DFT (r2SCAN) run on Cu4MnTh in F-43m finished: theoretical Eg = 0.0 eV
DD-r²SCANH with spin-orbit coupling run on RbSnSb in P63mc finished: theoretical Eg = 0.7 eV
hybrid DFT (HSE06) run on ordered GaTe0.5Se0.5 in P63mc finished: theoretical Eg = 1.2 eV; vs expt.: GaTe0.5Se0.5 (alloy, monoclinic, C2/m): band gap = 1.8 eV (nanostructure, photoluminescence)
DD-RSH-CAM run on Be3B2N4 in P63mc finished: theoretical Eg = 6.0 eV
hybrid DFT (HSE06) run on Ba2BeSiO2N2 in Pmna finished: theoretical Eg = 4.4 eV
r²SCAN+rVV10 run on CaC2-type BaO2 finished: theoretical Eg = 2.6 eV
DFT (r2SCAN) run on WO3 in R3 finished: theoretical Eg = 3.5 eV; vs expt.: WO3 (monoclinic, P21/c): band gap = 2.8 eV
hybrid DFT (HSE06) run on Li11CuMo6O24 in P1 finished: theoretical Eg = 3.6 eV